Relaxed structures from a DFT study of interstitial Co in AlF3 (R-3c)

They can include metastable forms and reference structures, such as a clean host or a free molecule. Learned potentials proposed many of the starting structures, and made any amorphous part.

A periodic cell (Al16CoF48, net moment 3 μB), relaxed in HSE06:
65
Lattice="-4.884 -8.4593 0 -9.768 0 0 -4.884 -2.8198 -8.323" pbc="T T T"
Al -12.22 -7.061 -8.303
F -14.26 -9.877 -7.303
F -9.351 -9.888 -7.296
F -16.094 -8.131 -7.293
F -11.193 -8.123 -7.296
F -13.644 -7.414 -7.278
F -8.757 -7.422 -7.299
F -6.943 -5.657 -7.301
F -11.804 -5.65 -7.278
F -13.645 -3.892 -7.296
F -8.773 -3.888 -7.298
F -11.217 -3.164 -7.291
F -6.32 -3.187 -7.326
Al -14.669 -8.474 -6.262
Al -9.765 -8.48 -6.268
Al -12.219 -4.234 -6.258
Al -7.336 -4.235 -6.29
F -10.804 -9.505 -5.255
F -8.392 -5.301 -5.263
F -5.857 -4.624 -5.312
F -7.732 -2.762 -5.316
F -15.676 -9.536 -5.221
F -13.25 -8.8 -5.222
F -8.351 -8.828 -5.211
F -15.06 -7.064 -5.235
F -10.195 -7.073 -5.24
F -13.21 -5.311 -5.217
F -10.798 -4.597 -5.231
F -12.633 -2.835 -5.211
Al -12.224 -9.839 -4.205
Al -14.629 -5.66 -4.2
Al -9.816 -5.693 -4.194
Al -12.209 -1.426 -4.177
F -11.853 -8.431 -3.164
F -6.256 -6.169 -3.153
F -11.241 -6.04 -3.169
F -6.925 -8.501 -3.118
F -8.787 -6.757 -3.134
F -13.643 -6.7 -3.131
F -9.579 -4.295 -3.084
Co -7.338 -4.24 -3.147
F -4.474 -4.234 -3.143
F -11.196 -2.469 -3.132
F -6.162 -2.235 -3.148
F -8.76 -1.778 -3.14
F -3.81 -1.771 -3.093
Al -12.23 -7.061 -2.091
Al -7.353 -7.111 -2.071
Al -9.8 -2.812 -2.067
Al -4.849 -2.812 -2.07
F -10.795 -7.419 -1.064
F -12.62 -5.652 -1.052
F -10.197 -1.398 -1.061
F -8.357 -8.151 -1.04
F -13.233 -8.122 -1.05
F -5.913 -7.418 -1.037
F -7.743 -5.705 -0.981
F -10.803 -3.867 -1.014
F -5.88 -3.858 -0.992
F -8.405 -3.154 -0.956
F -3.449 -3.188 -1.043
F -5.287 -1.427 -1.011
Al -12.218 -4.251 -0.004
Al -9.77 -0.009 -0.012
Al -4.907 -0.008 -0.003

A periodic cell (Al16CoF48, charge -3, net moment 2 μB), relaxed in HSE06:
65
Lattice="-4.884 -8.4593 0 -9.768 0 0 -4.884 -2.8198 -8.323" pbc="T T T"
F -12.244 -9.669 -7.602
F -14.524 -9.851 -7.38
F -16.091 -8.02 -7.355
F -13.692 -7.317 -7.356
F -8.676 -7.341 -7.374
F -6.862 -5.58 -7.411
F -11.901 -5.544 -7.443
F -6.287 -3.268 -7.358
F -11.326 -3.14 -7.433
F -9.433 -9.789 -7.348
F -11.051 -7.706 -7.264
F -13.668 -3.82 -7.299
F -8.82 -3.875 -7.233
Al -14.666 -8.403 -6.336
Al -9.745 -8.338 -6.297
Al -12.166 -4.218 -6.27
Al -7.318 -4.237 -6.258
F -8.298 -8.829 -5.377
F -10.782 -4.459 -5.367
F -15.642 -9.499 -5.319
F -10.815 -9.397 -5.284
F -13.241 -8.764 -5.341
F -15.045 -7.001 -5.282
F -13.181 -5.309 -5.263
F -5.738 -4.447 -5.348
F -12.636 -2.759 -5.301
F -7.687 -2.77 -5.261
F -9.956 -6.982 -5.19
F -8.06 -5.332 -5.23
Al -12.237 -9.799 -4.27
Al -14.623 -5.566 -4.258
Al -17.05 -9.808 -4.236
Al -9.42 -6.683 -3.465
F -6.888 -8.473 -3.287
F -6.194 -5.767 -3.261
F -8.821 -1.567 -3.255
F -12.042 -8.413 -3.194
F -9.712 -8.3 -3.155
F -13.65 -6.613 -3.153
F -4.371 -4.161 -3.214
F -9.22 -3.903 -3.214
F -11.195 -2.463 -3.209
F -6.3 -2.377 -3.214
F -3.777 -1.872 -3.229
F -11.158 -6.079 -3.122
Co -7.954 -5.211 -2.451
Al -4.84 -2.766 -2.192
Al -9.768 -2.669 -2.18
Al -12.259 -7.017 -2.124
F -10.87 -7.439 -1.074
F -5.828 -7.394 -1.125
F -12.605 -5.577 -1.101
F -10.747 -3.813 -1.13
F -5.802 -3.771 -1.141
F -3.406 -3.094 -1.119
F -8.35 -2.828 -1.09
F -5.316 -1.433 -1.084
F -10.241 -1.319 -1.124
F -8.379 -8.295 -0.959
F -13.245 -8.059 -1.047
Al -7.487 -6.744 -0.977
Al -7.37 -4.182 -0.193
Al -12.172 -4.149 -0.095
Al -4.899 -8.429 -0.02
Al -4.965 -0.062 -0.012

A periodic cell (Al16CoF48, charge +2, atomic moments summing to 3 μB), relaxed in r2SCAN:
65
Lattice="-4.884 -8.4593 0 -9.768 0 0 -4.884 -2.8198 -8.323" pbc="T T T"
Al -19.515 -11.257 -8.319
Al -14.683 -11.27 -8.32
Al -17.086 -7.079 -8.319
Al -12.21 -7.049 -8.3
F -14.207 -9.883 -7.275
F -9.319 -9.866 -7.295
F -16.094 -8.147 -7.297
F -11.196 -8.137 -7.313
F -13.657 -7.384 -7.311
F -8.759 -7.364 -7.276
F -6.864 -5.657 -7.275
F -11.777 -5.625 -7.315
F -13.667 -3.902 -7.273
F -8.794 -3.916 -7.277
F -11.218 -3.134 -7.293
F -6.325 -3.116 -7.278
Al -7.328 -4.23 -6.371
Al -14.673 -8.46 -6.272
Al -9.758 -8.477 -6.272
Al -12.201 -4.211 -6.272
F -15.654 -9.52 -5.204
F -10.793 -9.548 -5.218
F -13.229 -8.754 -5.225
F -8.351 -8.796 -5.202
F -10.226 -7.079 -5.227
F -15.084 -7.024 -5.223
F -13.177 -5.317 -5.228
F -10.752 -4.574 -5.224
F -12.629 -2.834 -5.201
F -8.294 -5.273 -5.131
F -5.941 -4.545 -5.127
F -7.744 -2.871 -5.126
Al -17.094 -9.869 -4.19
Al -12.225 -9.743 -4.191
Al -14.535 -5.69 -4.192
Al -9.871 -5.716 -4.193
Co -7.327 -4.231 -3.461
F -6.908 -8.454 -3.133
F -11.753 -8.44 -3.109
F -13.643 -6.752 -3.112
F -8.756 -6.681 -3.129
F -11.24 -5.958 -3.116
F -6.333 -5.939 -3.126
F -9.304 -4.235 -3.128
F -4.487 -4.241 -3.13
F -11.194 -2.48 -3.132
F -6.342 -2.517 -3.126
F -8.738 -1.764 -3.13
F -3.875 -1.754 -3.128
Al -7.351 -7.131 -2.038
Al -12.211 -7.049 -2.041
Al -9.827 -2.758 -2.038
Al -4.801 -2.8 -2.036
F -7.738 -5.617 -1.11
F -5.915 -3.891 -1.105
F -8.321 -3.179 -1.112
F -8.345 -8.162 -1.021
F -13.204 -8.148 -1.04
F -10.762 -7.36 -1.042
F -5.889 -7.377 -1.049
F -12.664 -5.637 -1.043
F -10.769 -3.901 -1.048
F -3.413 -3.143 -1.014
F -10.221 -1.384 -1.016
F -5.322 -1.41 -1.049
